Simulation summary

Crystal & Symmetry & System & Method & Remark & Result & lab value \\
\hline
monoclinic KHfO₃ & C2/m & - & r²SCAN-L & - & volume 14.1 Å³/atom & - \\
L12 PtNi3 & Pm-3m & +1.5% biaxial strain in the (001) plane, other dimensions held & DFT (r2SCAN) & - & mean distance to the nearest neighbour 2.581 Å; shortest distance from Pt to its first shell of neighbours 2.581 Å; longest distance from Pt to its first shell of neighbours 2.600 Å & - \\
cubic CoZnSb & F4̄3m & - & hybrid DFT (HSE06) & - & calculated band gap 0.00 eV & - \\
triclinic ordered Si₀.₂₅Ge₀.₇₅TeI & P1 & - & rVV10 & doubtful: it relaxed to a cell whose proportions differ from the given one's by over 8% & volume 36.7 Å³/atom & - \\
YMoSi & P4/nmm & - & SevenNet-l3i5 (machine-learned potential) & - & bulk modulus 84 GPa & - \\
2H-VTe₂ & - & - & r²SCAN+D3(BJ) & - & net moment 0.33 μB/atom & - \\
BaBiAsB2O7 & R3 & - & MACE-MPA-0+D3(BJ) (machine-learned potential) & - & volume 13.8 Å³/atom & - \\
tetragonal RuPtAl₂ & P4/mmm & - & AM05+SOC & - & calculated band gap 0.00 eV & - \\
CaCrOTe & Pmn21 & - & DFT (PBEsol) & - & volume 19.9 Å³/atom & - \\
tetragonal Nb₁₀FeCo & I4/mmm & - & DFT (r2SCAN) & - & net moment 0.13 μB/atom & - \\
tetragonal FeNi₂HgN & P4/mmm & keeping the FeNi₂ZnN lattice & DFT (r2SCAN) & - & lowest optical phonon at the zone centre (negative if imaginary) 144.1 cm⁻¹ & - \\
NaLi2AgI4 & I-42m & -4.5% uniaxial strain along [110], other dimensions held & DFT (r2SCAN) & - & mean distance to the nearest neighbour 2.784 Å; shortest distance from Na to its first shell of neighbours 2.986 Å; longest distance from Na to its first shell of neighbours 2.993 Å & - \\
cubic ordered NiGa₀.₅Al₀.₅ & Fm3̄m & - & SCAN & - & density of states within about 0.2 eV of the Fermi level 0.408 states/eV per atom; mean Fermi velocity 7.341 10⁵ m/s & - \\
CrB-type VB & Cmcm & (100) biaxial strain, ε = -1.2% & optB88-vdW & - & lowest optical phonon at the zone centre (negative if imaginary) 270.6 cm⁻¹ & - \\
monoclinic ordered AgBS₀.₅Se₁.₅ & C2 & - & HISS & - & calculated band gap 2.95 eV & - \\
tetragonal ordered In₀.₂₅Ga₀.₂₅Al₀.₅N & P4̄2m & (110) biaxial strain, ε = +1.6% & DFT (r2SCAN) & - & lattice constant a 4.575 Å; lattice constant c 4.631 Å; density 5.048 g/cm³; mean distance to the nearest neighbour 1.955 Å; shortest distance from Ga to its first shell of neighbours 1.987 Å; longest distance from Ga to its first shell of neighbours 1.997 Å & - \\
trigonal CsMgSbBr₆ & P312 & - & DFT (r2SCAN) & without LO-TO splitting & top optical phonon 245 cm-1 & - \\
rhombohedral SiSTe & R3̄m & (0001) biaxial strain, ε = -0.75% & rVV10 & - & volume 23.1 Å³/atom & - \\
trigonal HfVTi₂S₈ & P3m1 & - & r²SCAN+rVV10 & - & energy of formation -1.51 eV/atom & - \\
CuPt-ordered In₀.₅Al₀.₅P & R3m & at 4 GPa & DFT (r2SCAN) & - & lattice constant a 3.955 Å; lattice constant c 19.43 Å; density 3.855 g/cm³; mean distance to the nearest neighbour 2.375 Å; shortest distance from P to its first shell of neighbours 2.321 Å; longest distance from P to its first shell of neighbours 2.517 Å & - \\
trigonal Mo₃Cu₂Al₃ & P3m1 & keeping the Ta₃Cu₂Al₃ lattice & DFT (PBEsol) & - & phonon-limited resistivity at 300 K 115.4 μΩ cm & - \\
trigonal PtAl₃ & P3̄m1 & keeping the CuAl₃ lattice & DFT (PBEsol) & - & resistivity from phonons at 300 K (in the basal plane) 8.253 μΩ cm; resistivity from phonons at 300 K (along c) 5.968 μΩ cm; electron-phonon coupling constant λ 0.432; electrons' mean free path at 300 K 12.67 nm & - \\
trigonal Ba₃Ga₂WO₉ & P3̄m1 & - & DFT (r2SCAN) & - & volume 12.9 Å³/atom & - \\
rhombohedral YIn₃O₆ & R3 & - & DFT (LDA) & doubtful: it includes the strain energy of another functional's geometry & energy of mixing from In2O3 and Y2O3 in the R-3c structure 15.37 meV/atom & - \\
monoclinic Ca₂ZnO₃ & C2/m & - & BEEF-vdW & - & volume 13.0 Å³/atom & - \\
Y2PtAg & Amm2 & - & hybrid DFT (HSE06) & - & energy of formation -0.86 eV/atom & - \\
rhombohedral ordered Ba₀.₅Sr₀.₅HfO₃ & R3 & - & DFT (r2SCAN) & - & lattice constant a 5.685 Å; lattice constant c 16.53 Å; density 7.297 g/cm³; mean distance to the nearest neighbour 2.151 Å; shortest distance from Sr to its first shell of neighbours 2.459 Å; longest distance from Sr to its first shell of neighbours 2.609 Å & - \\
cubic LiTaPtZn & F4̄3m & - & PET-OMat-S (machine-learned potential) & - & longitudinal speed of sound in a polycrystal 4.444 km/s; transverse speed of sound in a polycrystal 2.315 km/s; elastic Debye temperature 314.6 K & - \\
tetragonal LiLaS₂ & I4₁/amd & keeping the LiYS₂ lattice & DFT (r2SCAN) & - & calculated smallest direct gap 2.039 eV & - \\
orthorhombic ordered Sr₁.₅Ca₀.₅SO & Cmmm & - & r²SCAN+D3(BJ)-ATM & - & mean electron mass 0.43 m_e & - \\
LiSc2TaO6 & P21/c & - & DFT (PBEsol) & - & lowest optical phonon at the zone centre (negative if imaginary) 37.79 cm⁻¹; mean electronic relative permittivity 4.815; long-wavelength refractive index (mean over directions) 2.194 & - \\
Ba3Lu4O9 & R3 & -2.4% biaxial strain in the (10-10) plane & hybrid DFT (HSE06) & - & calculated smallest direct gap 5.095 eV & unstrained Ba3Lu4O9 (R3): band gap = 5.64 eV (powder, diffuse reflectance) \\